First-principles data

With PBE+D3(BJ), we obtain for ZnGePAs (space group R3m) (at 2 GPa) a volume of 20.7 Å³ per atom.
Calculations on wurtzite cadmium selenide (space group P63mc) with PBEsol yield a volume of 28.3 Å³ per atom. As measured, it has a volume of 28.05 Å³/atom (diffraction).